Computed values

Formula & Symmetry & System & experiment & Theory & Remark & Result \\
\hline
r-BS & - & - & a = 3.059, c = 20.371 Å (rhombohedral r-BS, hexagonal setting, powder X-ray diffraction) & r²SCAN+D3(BJ) & - & a-axis lattice constant 3.043 Å; lattice parameter c 20.23 Å; mass density 2.632 g cm⁻³; average nearest-neighbor distance ⟨d$_{NN}$⟩ 1.820 Å \\
chalcopyrite CuGaSe$_{2}$ & - & [100] axis strained uniaxially by +1.6% & unstrained CuGaSe2 (I-42d): highest zone-centre phonon 257 cm⁻¹ (polarised infrared reflectivity) & r²SCAN & without LO-TO splitting & highest optical phonon frequency at Γ 243 1/cm \\
Ti$_{2}$MoNi & P4/mmm & - & - & rev-vdW-DF2 & - & volume per atom 14.5 Å³ per atom \\
TiNi$_{2}$ & Fd$\bar{3}$m & [001] axis strained uniaxially by +1.6% & - & optB86b-vdW & without LO-TO splitting & highest optical phonon frequency at Γ 408 1/cm \\
GaAlB$_{2}$N$_{4}$ & R3m & - & - & MACE-MPA-0 (machine-learned potential) & - & volume per atom 8.4 Å³ per atom \\
HfZrIr2As2 & P-4m2 & - & - & r²SCAN+rVV10 & - & electron band mass 0.06 m_0 \\
Sn$_{2}$BiNbO$_{6}$ & R3 & - & - & N12-SX & - & calculated minimum direct band gap 3.370 eV \\
Mg$_{2}$CdZnO$_{4}$ & R$\bar{3}$m & [0001] axis strained uniaxially by +1% & - & r²SCAN & - & volume per atom 10.4 Å³ per atom \\
Ag2SnCdCl6 & R3 & - & - & LDA & doubtful & harmonic mean of the directional hole effective masses 1.450 m_0 \\
KHI2 & I4/mcm & +1.5% biaxial strain in the (001) plane & - & PET-OMat-S (machine-learned potential) & without LO-TO splitting & highest optical phonon frequency at Γ 754 1/cm \\
Mo$_{2}$C & P$\bar{3}$m1 & - & density 9.06 g/cm³ (Mo2C type, hexagonal, x-ray), a = 3.002, c = 4.729 Å (Mo2C type, pseudohexagonal) & r²SCAN & - & mass density 9.039 g cm⁻³; average nearest-neighbor distance ⟨d$_{NN}$⟩ 2.112 Å; a-axis lattice constant 3.053 Å; lattice parameter c 4.641 Å; average distance from the Mo site to its 3 nearest neighbors 2.112 Å \\
Na2AgAsSe4 & I-4 & - & - & BEEF-vdW & doubtful: the result may have an error that comes from the set-up or the analysis & lowest zone-center optical phonon frequency (negative if imaginary) -39.07 1/cm \\
Nb$_{2}$V$_{3}$Zn & Amm2 & - & - & LDA & - & DOS within ~0.4 eV of E$_{F}$ 1.151 states/eV per atom \\
ZrGe$_{2}$C$_{3}$ & Imm2 & - & - & GGA-PBEsol & - & transverse wave speed c$_{T}$ in a polycrystalline solid 3.073 km s⁻¹; Θ$_{D}$ (elastic) 433.9 K \\
Au$_{4}$BC & P4/mmm & - & - & HISS & - & calculated E$_{g}$ 0.00 eV \\
Sc$_{6}$In$_{3}$PN$_{2}$ & C2/m & - & - & SOGGA11 & - & calculated E$_{g}$ 0.00 eV \\
AgGa$_{2}$Ge & P4/mmm & - & - & r²SCAN & doubtful: it relaxed to a cell whose proportions differ from the given one's by over 8% & lowest zone-center optical phonon frequency (negative if imaginary) -46.45 1/cm \\
Ni2In-type CaH2 & P63/mmc & started as Cmcm & - & WC & doubtful: it includes the strain energy of another functional's geometry & energy relative to the Pnma phase 44.51 meV/atom \\
Hf3Ga5 & Pmmm & - & - & r²SCAN+SOC & - & volume per atom 17.5 Å³ per atom \\
Zn$_{4}$La & I4/mmm & - & Zn4La (Cmcm): volume 20.01 Å³/atom (296 K, diffraction) & LDA & - & volume per atom 17.6 Å³ per atom \\
SrAu$_{2}$Al$_{3}$ & P6/mmm & - & - & HSE & - & calculated E$_{g}$ 0.00 eV \\
SrRuZnH$_{6}$ & R3m & - & - & PBE0 & without LO-TO splitting & highest optical phonon frequency at Γ 1942 1/cm \\
AlGa$_{2}$SbO$_{7}$ & Cm & - & - & SevenNet-0 (machine-learned potential) & - & enthalpy of formation -1.83 eV atom⁻¹ \\
PbZn$_{2}$Te$_{3}$ & Imm2 & - & - & GAM & - & volume per atom 37.3 Å³ per atom \\
CdSb$_{2}$S$_{4}$ & C2/m & - & - & PET-OMat-S+D3(BJ) (machine-learned potential) & - & enthalpy of formation -0.46 eV atom⁻¹ \\
GeBiF5 & C2/c & - & - & LDA & - & calculated minimum direct band gap 2.903 eV \\
MgHfIrAl & F$\bar{4}$3m & - & - & GGA-PBEsol & without LO-TO splitting & highest optical phonon frequency at Γ 337 1/cm \\
Ni3S & Cmcm & - & - & PET-OMat-S (machine-learned potential) & - & volume per atom 11.9 Å³ per atom \\
ZrRhNiIn & F$\bar{4}$3m & - & - & HSE & - & bulk modulus 166 GPa \\
BaAg$_{2}$HfSeS$_{3}$ & P1 & - & - & r²SCAN & - & harmonic mean of the directional hole effective masses 0.428 m_0; Voigt–Reuss–Hill shear modulus 12.60 GPa; isotropic Young's modulus in the Voigt–Reuss–Hill (VRH) scheme 33.83 GPa; highest Gamma-point phonon wavenumber of the calculated cell 359.5 1/cm; ΔE$_{mix}$ vs. I222 BaAg$_{2}$HfSe$_{4}$ and I222 BaAg$_{2}$HfS$_{4}$ 2.199 meV/atom; Poisson's ratio ν$_{H}$ in the Hill approximation 0.343 \\
CaBi$_{2}$O$_{6}$ & P$\bar{3}$1m & - & - & HSE & - & calculated minimum direct band gap 3.082 eV \\
K$_{2}$ZnGeCl$_{6}$ & R3 & +3% (10$\bar{1}$0) biaxial strain, out-of-plane dimension fixed & - & GGA-PBEsol & - & calculated E$_{g}$ 3.60 eV \\